Calculated properties

At the rigid-ion Morse (force field) level, akimotoite (MgSiO3) (space group R-3) (at 9 GPa) shows a mean atomic volume of 8.9 Å^3/atom. In experiments on MgSiO3 (R-3) at ambient pressure, the volume is 8.75 Å³/atom (diffraction). At the r²SCAN level, CN2NbTi2 (space group I4/mmm) (remark: without LO-TO splitting) shows an ω_max(Γ) of 638 1/cm. At the LDA level, B1 strontium selenide (uniaxial [110] strain of -1.6%) shows a mean atomic volume of 28.6 Å^3/atom. Experimentally, unstrained SrSe (Fm-3m) has a volume of 30.23 Å³/atom (diffraction). According to GLLB-SC, zinc-blende cadmium sulfide (space group F-43m) (-0.75% (111) biaxial strain) has a calculated min. direct gap of 2.352 eV. Experimentally, unstrained CdS (sphalerite, F-43m) has a band gap of 2.42 eV (298 K).